Calculated properties

At the r2SCAN+rVV10 level, monoclinic ordered K₀.₅Na₀.₅AgTe (C2/m, No. 12) shows a net magnetization of 0.0 μ_B/atom. At the r²SCAN level, SrCuGaN2 (P3m1) shows a density ρ of 6.19 g/cm3, an energy relative to competing phases of 331 meV per atom, an energy of cohesion of 3.88 eV per atom and a N(EF) of 0.16 per eV per atom. According to r2SCAN+rVV10, tetragonal Al1 Cr1 F1 O4 (P4₁2₁2, No. 92) has a formation energy of -2.5 eV per atom. At the r²SCAN level, triclinic N5 Sc1 Ti3 (P1̄, No. 2) shows a density ρ of 4.18 g/cm3, an energy relative to competing phases of 75 meV per atom and an energy of cohesion of 6.41 eV per atom. According to r²SCAN, cubic As1 Fe4 Si3 W4 (P4̄3m, No. 215) has a net magnetization of 0.0 μ_B/atom. According to the learned potential PET-MAD, at its own relaxed structure and not DFT's, AgScMoO5 (P3) has a MLIP-relaxed volume of 13.10 A^3/atom, an E_f (MLIP energies, MLIP-relaxed geometries) of -2.246 eV per atom and a ML-potential decomposition energy (negative if stable, all structures relaxed with the same potential) of 86 meV per atom. At the r²SCAN level, cubic Co1 N8 Ti7 (Fm3̄m, No. 225) shows an atomic volume of 9 A^3/atom. At the r²SCAN level, AgTeOF5 (P-1) shows a net magnetization of 0.0 μ_B/atom. At the r2SCAN+U level, Ag2CoAlF7 (C2/c) shows a shear modulus of elasticity of 28 GPa and a Young's modulus (Y) of 75 GPa. At the r²SCAN level, cubic perovskite SrFeO₃ (Pm3̄m, No. 221) shows an atomic volume of 11 A^3/atom. According to r²SCAN, monoclinic F7 Mn2 Mo1 (C2, No. 5) has a formation energy of -2.7 eV per atom. According to r²SCAN, ferroselite (FeSe₂) has an atomic volume of 16 A^3/atom. In the lab, FeSe2 (Pnnm) shows a volume of 16.61 Å³/atom (diffraction).